DFT results

The (001) surface of monoclinic HfSe$_{2}$ (hafnium diselenide) (P2$_{1}$/c) (film 9.9 angstroms in thickness) was studied in RPBE, where its conduction band minimum below the vacuum level equals 4.14 eV. Within r²SCAN, the (0001) surface of trigonal Te (P3221) (13.9 Å film) is found to have a work function Φ of 4.63 eV. In the lab, Te (P3121) shows a work function of 4.95 eV. Within PBE0, PdPtS2 (I4122) (remark: doubtful) is found to have a theoretical E$_{g}$ of 1.73 eV. monoclinic InGaPAs (Cm) was studied in GGA-PBE (remark: doubtful: it includes the strain energy of another functional's geometry), where its formation energy equals -0.26 eV atom⁻¹. A (110) slab of AlRu (around 8 angstroms thick, outermost aluminum swapped out for zirconium) was studied in PW91, where its electronic density of states near the Fermi level (within about 0.2 eV) equals 0.726 states/eV per atom. Within PBE+U, tetragonal GdPd$_{2}$P$_{2}$ (I4/mmm) (remark: doubtful) is found to have an electronic density of states near the Fermi level (within about 0.2 eV) of 0.271 states/eV per atom and an electron spin polarization in an energy window around E$_{F}$ of -0.19 %. monoclinic BiSb$_{3}$Se$_{2}$Te$_{4}$ (Pm) was studied in PBE+D3(BJ), where its average interlayer spacing equals 9.761 Å. Within r²SCAN, indium-site cadmium in trigonal InGaSb$_{2}$ (P3m1) (1/9 substitution) is found to have a lattice parameter a of 4.459 Å, a cell length c of 7.403 Å, an average distance from the dopant site to its 4 nearest neighbors of 2.775 Å and a ΔV$_{atom}$/V$_{atom}$ of -0.636 %. orthorhombic RbKS$_{3}$ (100) (Cmc2$_{1}$) (film 7.4 angstroms in thickness) was studied in HSE06@PBE, where its theoretical E$_{g}$ equals 2.70 eV. Within revPBE, nickel-site lithium (site 1 of 2) in orthorhombic CoNi$_{3}$Si$_{8}$ (Cmmm) (1/6 substitution) is found to have an electronic density of states near the Fermi level (within about 0.4 eV) of 0.240 states/eV per atom. A neutral Si vacancy (site 1 of 2) in GeSi5N8 (I-4) (28-atom cell) was studied in GGA-PBE, where its net spin magnetisation per cell equals 4 μ_B and its largest local spin magnetic moment μ$_{spin}$ equals 0.480 μ_B. Within HSEsol, tetragonal SrCaTi$_{2}$O$_{6}$ (I$\bar{4}$2m) is found to have a theoretical maximum bandgap in the neighbourhood of the Fermi energy of 3.579 eV and a theoretical HOMO-LUMO energy gap ΔE$_{HL}$ of 3.579 eV. Within HSE06@PBE, a sheet of WMoS2Se2 (Pm) (3 layers) is found to have an IP of 5.26 eV. Within PBE+D3(BJ), monoclinic MoReS$_{4}$ (C2/m) is found to have an electronic density of states near the Fermi level (within about 0.4 eV) of 0.412 states/eV per atom. Within DFT-LDA, MnP-type chromium phosphide (001) (film 11.8 angstroms in thickness) (remark: doubtful) is found to have a work function Φ of 4.95 eV. Within GGA-PBE, a two-dimensional (2D) nanosheet of GaSe (gallium selenide) is found to have a lattice parameter a of 3.824 Å and a thickness excluding van der Waals radii of 4.832 Å. B1 indium nitride was studied in GGA-PBEsol, where its lattice parameter a equals 4.653 Å, its ρ equals 8.493 g/cm³, its average nearest-neighbor distance ⟨d$_{NN}$⟩ equals 2.327 Å and its shortest interatomic distance equals 2.327 Å. In experiments on InN (hexagonal, P63mc), the density is 6.88 g/cm³ (298 K). Within r²SCAN, the (11-20) surface of Hg2ZnS2Se (P3m1) (8.3 Å film) is found to have a conduction band minimum below the vacuum level of 4.55 eV. Within GGA-PBEsol, V2NbWO8 (Imm2) is found to have a mean atomic volume of 10.6 A^3/atom. Within rigid-ion Morse (force field), tetragonal MgZnO$_{2}$ (110) (P4/mmm) (film 12.7 angstroms in thickness) is found to have a surface energy of 1.05 J/m2. Within GGA-PBEsol, a neutral platinum vacancy in pyrite-type platinum dibismuthide (24-atom simulation cell, Bi-rich chemical potentials) is found to have an energy of formation of 0.91 eV. trigonal GaAl$_{2}$PAs$_{2}$ (P3m1) was studied in AM05, where its theoretical maximum bandgap in the neighbourhood of the Fermi energy equals 1.292 eV and its theoretical HOMO-LUMO energy gap ΔE$_{HL}$ equals 1.292 eV. Within HSE06@PBE, Ag2Ga2S3Te (P1) is found to have a theoretical E$_{g}$ of 1.69 eV. Within r²SCAN, Li6O2ClBr (P4/mmm) is found to have a lattice parameter a of 3.902 Å and a cell length c of 7.807 Å. Within r²SCAN, trigonal WMo$_{3}$N$_{4}$ (P$\bar{3}$m1) (remark: doubtful: the average over energy may be far from the value at the Fermi level itself, and can even change the other way) is found to have an electronic density of states near the Fermi level (within about 0.4 eV) of 0.384 states/eV per atom. Selenium-site bromine (site 2 of 4) in trigonal WMoSe$_{4}$ (P$\bar{3}$m1) (1/24 substitution) was studied in vdW-DF-cx (remark: doubtful), where its theoretical maximum bandgap in the neighbourhood of the Fermi energy equals 0.420 eV. Experiment gives Mo0.5W0.5Se2 (monolayer, P63/mmc) an optical gap of 1.65 eV (monolayer, 12 K, photoluminescence). Se substituting for N (site 2 of 8) in Ge5SiN8 (Pm) (1 in 16) was studied in GGA-PBE (remark: doubtful: it includes the strain energy of another functional's geometry), where its substitutional energy equals 2.83 eV. Within GGA-PBEsol, the (010) surface of MoSi2C3 (Imm2) (9.6 Å film) is found to have an electronic density of states near the Fermi level (within about 0.2 eV) of 0.354 states/eV per atom. orthorhombic FeNi$_{4}$ (Immm) was studied in PW91, where its net magnetic moment μ equals 0.99 μB per atom. In experiments on FeNi4 (fcc, Fm-3m), the saturation moment per atom is 1 μB (0 K). Within GGA-PBEsol, hexagonal HfMoP (10$\bar{1}$0) (P$\bar{6}$2m) (film 18.0 angstroms in thickness) (remark: doubtful: the k-mesh, or the interpolation on it, may be too coarse) is found to have an electronic density of states near the Fermi level (within about 0.2 eV) of 0.490 states/eV per atom. NiAs-type chromium monotelluride was studied in HSE, where its net magnetic moment μ equals 2.00 μB per atom. Measurements on CrTe (P63/mmc) find a saturation moment per atom of 1.2 μB. A sheet of YCI was studied in GGA-PBE, where its work function Φ equals 4.42 eV.